{"formula": "tetragonal Mg2Sc3Zr", "sg": "P4/mmm", "xc": "PBEsol", "bulk modulus [GPa]": 56}
{"formula": "tetragonal LiAgAl2Se4", "sg": "I-4", "case": "Sn-for-Al substitution (site 2 of 2), site fraction 1/8", "xc": "PBEsol", "calculated widest gap near the Fermi level [eV]": 1.069, "calculated gap between filled and empty levels [eV]": 0.000}
{"formula": "trigonal Sn4SiGe3", "sg": "P3m1", "xc": "AM05", "remark": "doubtful: it includes the strain energy of another functional's geometry", "energy of mixing from SnGe and SnSi in the P63/mmc structure [meV/atom]": 3.979}
{"formula": "rhombohedral GeBi2Te4", "sg": "R-3m", "case": "Sc-for-Ge substitution, site fraction 1/4", "xc": "HSE06", "remark": "doubtful: it includes the strain energy of another functional's geometry", "substitution energy [eV]": -2.58}
{"formula": "tetragonal WNi12Zn3", "sg": "P4/mmm", "case": "Co-for-Ni substitution (site 4 of 5), 8.33% Co doping", "xc": "PBEsol+SOC", "density of states within about 0.4 eV of the Fermi level [states/eV per atom]": 1.085, "net spin moment of the cell [μB]": 3.305, "largest spin moment on one atom [μB]": 0.518, "largest orbital moment on one atom, in size [μB]": 0.037}
{"formula": "tetragonal Sn3Ge2Si", "sg": "I-4m2", "xc": "PBEsol", "remark": "without LO-TO splitting", "highest zone-center phonon [cm-1]": 328}
{"formula": "monoclinic HfW2TiSi4", "sg": "Pm", "case": "Ta-for-Ti substitution, site fraction 1/4", "xc": "HSE06", "density of states within about 0.4 eV of the Fermi level [states/eV per atom]": 0.223}
{"formula": "MnAu6CdAg", "sg": "Cm", "xc": "PET-OMat-S (machine-learned potential)", "transverse speed of sound in a polycrystal [km/s]": 1.303, "elastic Debye temperature [K]": 167.9}
{"formula": "Mg2IrZn2", "sg": "C2/c", "xc": "PBEsol", "bulk modulus [GPa]": 94}
{"formula": "Nb2PtSi2", "sg": "C2/m", "case": "Au substituting for Pt, 1 in 6", "xc": "r2SCAN", "lattice constant a [Å]": 10.18, "lattice constant b [Å]": 3.754, "lattice constant c [Å]": 9.328, "mean distance from the doped site to its 4 nearest neighbours [Å]": 2.455, "change in volume per atom [%]": 0.446}
{"formula": "WOBr2I2", "sg": "C2/m", "case": "S substituting for Br, 10% S", "xc": "HSE06", "density of states within about 0.4 eV of the Fermi level [states/eV per atom]": 0.166}
{"formula": "rhombohedral CoNi2Zn", "sg": "R-3m", "case": "(10-10) slab, t_film = 5.1 Å", "xc": "r2SCAN", "surface energy [J/m2]": 2.01}
{"formula": "cubic Fe13Si3", "sg": "Pm-3m", "case": "neutral C interstitial, Fe-rich case, periodic cell with 32 atoms", "xc": "r2SCAN", "remark": "doubtful: it includes the strain energy of another functional's geometry", "formation energy [eV]": 2.09}
{"formula": "triclinic Li2UMo2O10", "sg": "P-1", "case": "neutral O vacancy (site 2 of 5), supercell of 30 atoms", "xc": "HSEsol", "calculated widest gap near the Fermi level [eV]": 2.639, "calculated gap between filled and empty levels [eV]": 1.906}
{"formula": "rhombohedral SrNiF6", "sg": "R-3m", "case": "(11-20) slab, t_film = 3.6 Å", "xc": "HSE06", "calculated band gap [eV]": 4.35}
{"formula": "orthorhombic BaAg2Te2", "sg": "Pnma", "case": "(010) slab, t_film = 9.2 Å", "xc": "HSE06", "calculated band gap [eV]": 1.87}
{"formula": "tetragonal FePt5", "sg": "P4/mmm", "case": "(110) slab, t_film = 5.8 Å", "xc": "PBEsol", "work function [eV]": 5.54}
{"formula": "triclinic CaGe2O5", "case": "Re-for-Ca substitution, site fraction 1/4", "xc": "LDA", "remark": "doubtful: it includes the strain energy of another functional's geometry", "substitution energy [eV]": 10.37}
{"formula": "orthorhombic Ag2BiO3", "sg": "Pnn2", "xc": "PBEsol", "lattice constant a [Å]": 6.041, "lattice constant b [Å]": 6.246, "lattice constant c [Å]": 9.541, "lab value": "a = 5.983, b = 6.324, c = 9.576 Å (diffraction, on the paper's own axes)"}
{"formula": "cubic Ba2TiTaO6", "sg": "Fm-3m", "case": "neutral Ta-on-Ti antisite defect, supercell of 40 atoms", "xc": "r2SCAN", "mean outward shift of the defect site's first shell of neighbours [Å]": -0.015, "largest shift of a host atom [Å]": 0.042}
{"formula": "Hf3Ti2S4Se6", "case": "two-dimensional crystal", "xc": "HISS", "remark": "doubtful", "electron affinity [eV]": 5.12}
{"formula": "monoclinic K2CrOF5", "sg": "C2/c", "xc": "r2SCAN", "lattice constant a [Å]": 8.470, "lattice constant b [Å]": 7.780, "lattice constant c [Å]": 8.190}
{"formula": "triclinic CuCoCl3I", "sg": "P1", "xc": "HSE06", "magnetic moment [μB/atom]": 0.67}
{"formula": "TeAsCl", "sg": "P3m1", "case": "sheet, 2 layers", "xc": "GLLB-SC", "electron effective mass [m_e]": 0.21}